{"compound": "Te", "space_group": "P4/mmm", "lab value": "Te (P3121): volume = 34.00 Å³/atom (diffraction)", "method": "rev-vdW-DF2", "volume [Å³/atom]": 33.3}
{"compound": "ferroelectric LiNbO₃", "system": "(11-20) slab, thickness t = 5.1 Å", "method": "GGA-PBEsol", "surface energy [J/m2]": 0.94}
{"compound": "Ga₄PAs₂Sb", "space_group": "Pmm2", "system": "As(Sb)⁰ defect, 32 atoms/cell", "method": "GGA-PBEsol", "calculated widest gap near the Fermi level [eV]": 0.213, "calculated gap between filled and empty levels [eV]": 0.213}
{"compound": "MgCr2O4", "space_group": "I41/amd", "lab value": "ordered moment = 2.08 μB (for Cr, neutron diffraction)", "method": "LDA", "largest spin moment on one atom [μB]": 2.900}
{"compound": "RuNi₂Cu₂", "space_group": "C2/m", "method": "SevenNet-l3i5 (machine-learned potential)", "lowest optical phonon at the zone centre (negative if imaginary) [cm⁻¹]": 136.4}
{"compound": "WP", "space_group": "P-6m2", "system": "(11-20) slab, thickness t = 6.4 Å", "method": "GGA-PBEsol", "mean distance to the nearest neighbour [Å]": 2.407, "distance between the film's outermost nuclei [Å]": 5.180, "shortest distance between two atoms [Å]": 2.365}
{"compound": "InGa₄As₅", "space_group": "Cm", "system": "C(As) defect (site 2 of 5), 1 of 15 replaced", "method": "vdW-DF-cx", "calculated gap between filled and empty levels [eV]": 0.000}
{"compound": "wurtzite AlAs", "system": "(11-20) slab, thickness t = 10.0 Å", "method": "rSCAN", "surface energy [J/m2]": 0.77}
{"compound": "MoP₂", "space_group": "P6₃/mmc", "system": "Ta(Mo) defect, 1 of 8 replaced", "method": "GGA-PBE", "substitution energy [eV]": 0.04}
{"compound": "PbSnO₂", "space_group": "P2₁/m", "system": "nanosheet, 1-layer", "method": "HSE06@PBE", "ionization energy [eV]": 5.33}
{"compound": "Ni3Cd2Sn2", "space_group": "C2/m", "system": "(001) surface, 9.8 Å film", "method": "GGA-PBE", "work function [eV]": 4.26}
{"compound": "Bi4TeS5", "system": "sheet", "method": "LDA", "remark": "doubtful: it includes the strain energy of another functional's geometry", "energy of mixing from Bi2Te3 and Bi2S3 as such sheets [meV/atom]": 49.64}
{"compound": "ScZrGa₂Ge₂", "space_group": "Amm2", "system": "Sc(Ge)⁰ defect (next to 4 Ga, 2 Ge, 4 Sc and 2 Zr), 36-atom supercell, referenced to the pure elements", "method": "r²SCAN", "formation energy [eV]": 0.14}
{"compound": "MgCdZn₂Sn₂O₈", "space_group": "Pm", "method": "GGA-PBE", "mean distance from Cd to its 6 nearest neighbours [Å]": 2.359, "mean distance from Mg to its 6 nearest neighbours [Å]": 2.185}
{"compound": "SnHgSe₂", "space_group": "Cm", "system": "nanosheet, 2-layer stack", "method": "PBE+D3(BJ)", "cleavage energy [J/m2]": 0.50}
{"compound": "PdNiGe2", "space_group": "Pmc21", "system": "(010) surface, 18.0 Å film", "method": "r²SCAN", "surface energy [J/m2]": 1.56}
{"compound": "VPtSi", "space_group": "F-43m", "system": "Vac(Si)⁰ defect, 24 atoms/cell", "method": "GGA-PBEsol", "density of states within about 0.4 eV of the Fermi level [states/eV per atom]": 0.883, "spin polarisation near the Fermi level [%]": 37.83, "net spin moment of the cell [μB]": 3.368, "largest spin moment on one atom [μB]": 1.162}
{"compound": "Ga₃Al₂Sb₅", "space_group": "R3m", "system": "(11-20) slab, thickness t = 8.7 Å", "lab value": "Al0.4Ga0.6Sb (alloy, F-43m): band gap = 1.16 eV (300 K, cast ingot, p-type 8.6e17 to 2.8e18 cm-3, optical)", "method": "GGA-PBEsol", "calculated smallest direct gap [eV]": 0.984}
{"compound": "TiHf₂Si₆", "space_group": "C222", "system": "Si(Ti)⁰ defect, 36-atom supercell, referenced to the pure elements", "method": "GGA-PBE", "remark": "doubtful: it includes the strain energy of another functional's geometry", "formation energy [eV]": 3.58}
{"compound": "Al₂Pd₃", "space_group": "I4/mmm", "system": "(110) slab, thickness t = 8.7 Å", "method": "GGA-PBE", "mean distance to the nearest neighbour [Å]": 2.528, "distance between the film's outermost nuclei [Å]": 6.603, "shortest distance between two atoms [Å]": 2.460}
{"compound": "frohbergite (FeTe₂)", "system": "(010) slab, thickness t = 12.3 Å", "method": "LDA", "remark": "doubtful", "work function [eV]": 4.93}
{"compound": "GaAl₂As₃", "space_group": "I-4m2", "system": "(100) slab, thickness t = 8.1 Å", "method": "GGA-PBE", "surface energy [J/m2]": 0.65}
{"compound": "TaNbO5", "space_group": "Pmn21", "system": "(100) surface, 9.6 Å film", "method": "GGA-PBEsol", "ionization energy [eV]": 6.21}
{"compound": "LaPd2As2", "space_group": "I4/mmm", "method": "GGA-PBE", "lattice constant a [Å]": 4.352, "lattice constant c [Å]": 10.51}
{"compound": "VTaC2", "space_group": "P4/mmm", "system": "Ti substituting for Ta, 1 in 8", "method": "r²SCAN", "lattice constant a [Å]": 3.060, "lattice constant c [Å]": 4.315, "mean distance from the doped site to its 6 nearest neighbours [Å]": 2.140, "change in volume per atom [%]": -0.743}
{"compound": "GeSi₃O₈", "space_group": "Immm", "system": "Ag(Si) defect (site 2 of 2), 1 of 9 replaced", "method": "r²SCAN", "remark": "doubtful", "net spin moment of the cell [μB]": 0.500, "largest spin moment on one atom [μB]": 0.215}
{"compound": "MnFeNi₂", "space_group": "P4mm", "system": "(110) slab, thickness t = 3.5 Å", "method": "PET-OMat-S (machine-learned potential)", "surface energy [J/m2]": 2.27}
{"compound": "MgGeO3", "space_group": "Cm", "system": "Ga substituting for Ge (6-fold site), 25% Ga", "method": "PBE+D3(BJ)", "remark": "doubtful", "largest spin moment on one atom [μB]": 0.266}
{"compound": "MgCdZn₂O₄", "space_group": "Amm2", "system": "(010) slab, thickness t = 4.0 Å", "method": "PBE+D4", "remark": "doubtful: it includes the strain energy of another functional's geometry", "surface energy [J/m2]": 2.60}
{"compound": "MgZnSi₂N₄", "space_group": "Pc", "method": "GGA-PBE", "mean distance from Mg to its 4 nearest neighbours [Å]": 2.096, "mean distance from Zn to its 4 nearest neighbours [Å]": 2.076}
{"compound": "Pb₃SiSn₄", "space_group": "Cm", "method": "GGA-PBEsol", "volume [Å³/atom]": 35.0}
{"compound": "Cd2ZnS2Se", "space_group": "I-4m2", "system": "(100) surface, 8.1 Å film", "method": "rev-vdW-DF2", "ionization energy [eV]": 5.82}